SrLaTa2N5 (#123) by PBEsol → average volume per atom 14.2 Å^3/atom
TaNbTe2I2 (Cm), gap: own, wavelength: 1385, thickness: 500 by r2SCAN+rVV10 with independent particles and r2SCAN+rVV10's gap, at long wavelengths → independent-particle refractive index in the long-wavelength limit 3.85, independent-particle birefringence Δn in the long-wavelength limit 0.214
ThS (thorium monosulphide) (#225) by r2SCAN → phonon-limited resistivity at 300 K along the most conductive direction (r2SCAN) 11.41 μΩ-cm, resistivity ratio of the least conductive to the most conductive direction at the r2SCAN level 1, phonon contribution to the resistivity at 77 K (Ziman formula, r2SCAN meta-GGA) 2.26 μΩ-cm, r2SCAN relative temperature coefficient of the electron-phonon resistivity, d(ln ρ)/dT, at 300 K 0.35 % per K, Drude momentum relaxation time at T = 300 K calculated with r²SCAN 12.6 fs, r2SCAN plasma frequency 5.83 eV
SnClF (stannous chlorofluoride) (#62) by r2SCAN+rVV10 → ω_max(Γ) without LO-TO splitting 359 cm^-1, frequency of the most intense Raman mode in the 120–400 cm⁻¹ range 224 cm^-1, Raman scattering efficiency of the strongest peak in the 120–400 cm⁻¹ range 629.6 10⁻⁹ per cm and steradian, total Raman scattering efficiency in the 120–400 cm⁻¹ range (excluding LO modes) 1053.5 10⁻⁹ per cm and steradian, integrated intensity of the strongest Raman peak between 120 and 400 cm⁻¹ relative to the whole spectrum 44 %
BaIBr (barium bromide iodide) (#62) by r2SCAN+rVV10 → density 5.16 g/cm^3, energy relative to competing phases -46 meV/atom, cohesion energy 4.09 eV/atom; vs experiment: BaIBr (Pnma): density = 5.2 g/cm³ (single crystal, Eu-doped)
Li2CN2 (dilithium cyanamide) (#194) by r2SCAN → E_form -0.75 eV/atom
YAlGe (#63) by PBEsol, at 300 K with vibrations → PBEsol volume at 300 K including vibrational effects 20.07 Å^3/atom; vs experiment: volume = 20.31 Å³/atom (diffraction)
LaPdSiH (#129) by r2SCAN → average volume per atom 17.3 Å^3/atom
YHgTlPb (#47) by r2SCAN → net magnetic moment μ 0.00 μ_B/atom
NaInSe2 (#122) by r2SCAN → r2SCAN-calculated ε_inf 4.91
ScGeS3 (R-3) by LDA → ω_max(Γ) without LO-TO splitting 375 cm^-1
Tl2Sb (Pnma) by r2SCAN → density 9.17 g/cm^3, energy relative to competing phases 30 meV/atom, cohesion energy 2.24 eV/atom, density of states at the Fermi level 0.30 per eV per atom
BaHgO2 (#166) by r2SCAN+rVV10 → static dielectric constant 7.7
Rb2Te3 (#62) by r2SCAN+rVV10 (remark: without LO-TO splitting) → highest phonon wavenumber at q = 0 (without LO–TO splitting) 156 cm^-1
ZrNi2Al5 (#139), wavelength: 633, thickness: 10 by r2SCAN, for the best-conducting or the mean polarisation (remark: above a zero of ε1 at 1.00 eV that is too damped to count) → lowest plasmon excitation energy (polarization-averaged or polarized along the best-conducting direction) 17.30 eV
PdGaO2 (#194) by r2SCAN → average volume per atom 11.3 Å^3/atom